First-principles data

tetragonal Mo3Al5 (space group P4/mmm, No. 123), at the lattice parameters of Nb3Al5 | DFT-PBE | density of states within about 0.2 eV of the Fermi level: 0.926 states/eV per atom
hexagonal YGa2 (space group P6/mmm, No. 191), biaxially strained by +3.6% in the (0001) plane, cell otherwise fixed | DFT-PBEsol | density of states within about 0.2 eV of the Fermi level: 0.515 states/eV per atom | mean Fermi velocity: 5.615 10⁵ m/s | Drude plasma energy (mean over directions): 4.675 eV | Drude plasma energy (in the basal plane): 5.063 eV | Drude plasma energy (along c): 3.781 eV | resistivity times mean free path, ρλ (mean over directions): 15.10 10⁻¹⁶ Ω m²
orthorhombic NbWC (space group Pmn21, No. 31), at the lattice parameters of VWC | DFT-PBEsol | density of states within about 0.2 eV of the Fermi level: 0.375 states/eV per atom | Drude plasma energy (mean over directions): 5.746 eV | resistivity times mean free path, ρλ (mean over directions): 9.835 10⁻¹⁶ Ω m²
hexagonal LiAuSn (space group P63/mmc, No. 194) | DFT-r2SCAN | density of states within about 0.2 eV of the Fermi level: 0.262 states/eV per atom
cubic YPt2Sn (space group Fm-3m, No. 225) | DFT (LDA) | density of states within about 0.2 eV of the Fermi level: 0.495 states/eV per atom | mean Fermi velocity: 7.276 10⁵ m/s
tetragonal TiTaSi2 (space group P4/mmm, No. 123) | DFT-PBEsol | density of states within about 0.2 eV of the Fermi level: 0.584 states/eV per atom | mean Fermi velocity: 4.160 10⁵ m/s | shear modulus (Hill average): 49.67 GPa | Young's modulus (Hill average): 133.9 GPa | elastic constant C11: 215.4 GPa | elastic constant C12: 178.6 GPa
tetragonal TiAgRu2 (space group I-4m2, No. 119) | DFT-PBE | density of states within about 0.2 eV of the Fermi level: 1.119 states/eV per atom | mean Fermi velocity: 2.414 10⁵ m/s
In (space group I4/mmm), +2% uniaxial strain along [100] | DFT-PBE | density of states within about 0.2 eV of the Fermi level: 0.466 states/eV per atom | mean Fermi velocity: 14.20 10⁵ m/s | Drude plasma energy (mean over directions): 10.07 eV | resistivity times mean free path, ρλ (mean over directions): 7.385 10⁻¹⁶ Ω m² | uniaxial stress, positive in tension: 0.207 GPa [lab value: unstrained In (I4/mmm): plasma energy 10.9 eV (unrestricted Drude plus two-Lorentz fit)]
rocksalt HfC (space group Fm-3m, No. 225) | DFT-PBEsol | density of states within about 0.2 eV of the Fermi level: 0.144 states/eV per atom | shear modulus (Hill average): 191.4 GPa | Young's modulus (Hill average): 459.4 GPa | elastic constant C11: 553.0 GPa | elastic constant C12: 106.7 GPa | elastic constant C44: 172.7 GPa [lab value: shear modulus 179 GPa (ceramic, 298 K, self-bonded sintered compact), Young's modulus 400 GPa (293 K), C11 500 GPa (B1 NaCl, 298 K), C12 114 GPa (B1 NaCl, 298 K), C44 180 GPa]
trigonal PtCuAl (space group P3m1, No. 156) | DFT (LDA) | density of states within about 0.2 eV of the Fermi level: 0.444 states/eV per atom | mean Fermi velocity: 7.091 10⁵ m/s | Drude plasma energy (mean over directions): 7.099 eV | Drude plasma energy (in the basal plane): 6.720 eV | Drude plasma energy (along c): 7.802 eV | resistivity times mean free path, ρλ (mean over directions): 8.025 10⁻¹⁶ Ω m²
WMoC (space group I-4m2) | DFT-r2SCAN | density of states within about 0.2 eV of the Fermi level: 0.379 states/eV per atom | Drude plasma energy (mean over directions): 4.721 eV | Drude plasma energy (in the basal plane): 4.867 eV | Drude plasma energy (along c): 4.414 eV | resistivity times mean free path, ρλ (mean over directions): 12.03 10⁻¹⁶ Ω m² | resistivity times mean free path, ρλ (in the basal plane): 11.75 10⁻¹⁶ Ω m²
Heusler ScPd2Sn (space group Fm-3m) | DFT-PBEsol | density of states within about 0.2 eV of the Fermi level: 0.483 states/eV per atom | mean Fermi velocity: 4.929 10⁵ m/s | shear modulus (Hill average): 35.54 GPa | Young's modulus (Hill average): 98.42 GPa | elastic constant C11: 159.4 GPa | elastic constant C12: 133.6 GPa
C15 SrPt2 | DFT-PBEsol | density of states within about 0.2 eV of the Fermi level: 0.682 states/eV per atom | Drude plasma energy (mean over directions): 4.558 eV | resistivity times mean free path, ρλ (mean over directions): 11.68 10⁻¹⁶ Ω m²
hexagonal Ti2CGa (space group P63/mmc, No. 194), at the lattice parameters of Ti2CSn | DFT-r2SCAN | density of states within about 0.2 eV of the Fermi level: 0.333 states/eV per atom
trigonal AuAg2Cd (space group P-3m1, No. 164), at the lattice parameters of AuAg2In | DFT-PBEsol | density of states within about 0.2 eV of the Fermi level: 0.304 states/eV per atom | mean Fermi velocity: 10.36 10⁵ m/s | Drude plasma energy (mean over directions): 7.613 eV | Drude plasma energy (in the basal plane): 7.506 eV | Drude plasma energy (along c): 7.821 eV | resistivity times mean free path, ρλ (mean over directions): 10.68 10⁻¹⁶ Ω m²
Ag (space group Fm-3m) | DFT (LDA) | density of states within about 0.2 eV of the Fermi level: 0.257 states/eV per atom | mean Fermi velocity: 14.37 10⁵ m/s